According to DFT (LDA), TiRe in Cmmm has a volumetric mass density of 13.41 g cm⁻³, a mean nearest-neighbour distance of 2.607 Å, a unit cell dimension a of 3.049 Å, a b lattice parameter of 4.494 Å, a c of 4.231 Å and an average of the 8 shortest interatomic distances from the Re site of 2.661 Å.
At the rVV10 level, Zn$_{3}$GeO$_{4}$ in R3m shows a volumetric mass density of 5.356 g cm⁻³, a mean nearest-neighbour distance of 2.013 Å, a unit cell dimension a of 3.399 Å, a c of 30.94 Å and an average of the 4 shortest interatomic distances from the Zn site of 2.081 Å.
At the DFT-PBE level, WZrSi$_{4}$ in F222 shows a volumetric mass density of 7.093 g cm⁻³, a mean nearest-neighbour distance of 2.559 Å, a unit cell dimension a of 4.849 Å, a b lattice parameter of 8.616 Å, a c of 8.683 Å and an average of the 14 shortest interatomic distances from the Zr site of 2.908 Å.
According to DFT-PBE, Zr$_{2}$HfSe$_{6}$ in I4/mmm has a volumetric mass density of 6.474 g cm⁻³, a mean nearest-neighbour distance of 2.846 Å, a unit cell dimension a of 4.656 Å, a c of 19.75 Å and an average of the 4 shortest interatomic distances from the Se site of 2.851 Å.
At the DFT-PBE level, Al$_{2}$In$_{2}$Eu in Imm2 shows a volumetric mass density of 5.802 g cm⁻³, a mean nearest-neighbour distance of 2.855 Å, a unit cell dimension a of 4.498 Å, a b lattice parameter of 4.757 Å, a c of 11.65 Å and an average of the 16 shortest interatomic distances from the Eu site of 3.626 Å.
At the r2SCAN+rVV10 level, GaP in P-6m2 (external pressure of 1.5 GPa) shows a volumetric mass density of 3.849 g cm⁻³, a mean nearest-neighbour distance of 2.239 Å and a shortest Ga nearest-neighbor distance of 2.239 Å. In experiments on GaP (cubic, F-43m) at ambient pressure, the density is 4.138 g/cm³ (300 K).
According to DFT-PBEsol, GaCo$_{2}$Ti in P4/mmm has a volumetric mass density of 8.203 g cm⁻³, a mean nearest-neighbour distance of 2.502 Å, a unit cell dimension a of 3.895 Å, a c of 3.142 Å and an average of the 8 shortest interatomic distances from the Ga site of 2.502 Å.
According to DFT-PBEsol, wurtzite GaAs in P63mc (remark: doubtful) has a volumetric mass density of 5.293 g cm⁻³. When GaAs (F-43m) is measured, the density is 5.32 g/cm³ (semi-insulating).
At the DFT-PBEsol level, VWTa$_{2}$P$_{4}$ in P3m1 shows a volumetric mass density of 10.27 g cm⁻³, a mean nearest-neighbour distance of 2.445 Å, a unit cell dimension a of 3.228 Å, a c of 12.90 Å and an average of the 6 shortest interatomic distances from the V site of 2.384 Å.
According to DFT (r2SCAN), ordered Sn$_{0.25}$Si$_{0.75}$O$_{2}$ in P3 has a volumetric mass density of 2.620 g cm⁻³, a mean nearest-neighbour distance of 1.635 Å, a unit cell dimension a of 5.187 Å, a c of 9.003 Å and an average of the 4 shortest interatomic distances from the Sn site of 1.925 Å.
According to DFT-PBE, Hf$_{3}$SiO$_{8}$ in P-43m has a volumetric mass density of 9.080 g cm⁻³, a mean nearest-neighbour distance of 1.908 Å, a unit cell dimension a of 5.020 Å and an average of the 4 shortest interatomic distances from the Si site of 1.689 Å.
At the DFT-PBE level, ordered Ba$_{0.5}$Sr$_{0.5}$Pd$_{2}$Bi$_{2}$ in C2/m shows a volumetric mass density of 9.055 g cm⁻³, a mean nearest-neighbour distance of 2.902 Å, a unit cell dimension a of 12.51 Å, a b lattice parameter of 4.791 Å, a c of 10.45 Å and a β angle of the conventional unit cell of 119.5 deg.
At the DFT-PBE level, AlInO$_{3}$ in Pm-3m shows a volumetric mass density of 6.139 g cm⁻³, a mean nearest-neighbour distance of 2.012 Å, a unit cell dimension a of 3.717 Å and an average of the 12 shortest interatomic distances from the In site of 2.628 Å.
At the DFT-PBE level, ordered Mg$_{0.5}$Zn$_{0.5}$SnO$_{3}$ in Cm shows a volumetric mass density of 4.886 g cm⁻³, a mean nearest-neighbour distance of 2.007 Å, a unit cell dimension a of 11.47 Å, a b lattice parameter of 3.264 Å, a c of 8.605 Å and a β angle of the conventional unit cell of 116.8 deg.
At the DFT-PBEsol level, HfSnN2F2 in P-4m2 shows a volumetric mass density of 8.556 g cm⁻³, a mean nearest-neighbour distance of 2.119 Å, a unit cell dimension a of 3.629 Å, a c of 5.354 Å and an average of the 8 shortest interatomic distances from the Sn site of 2.315 Å.
According to DFT-PBEsol, MnP-type GeNi has a volumetric mass density of 8.313 g cm⁻³, a mean nearest-neighbour distance of 2.324 Å, a unit cell dimension a of 5.351 Å, a b lattice parameter of 3.423 Å, a c of 5.729 Å and an average of the 7 shortest interatomic distances from the Ge site of 2.467 Å. Experimentally, it has a = 5.381, b = 3.428, c = 5.811 Å (on the paper's own axes).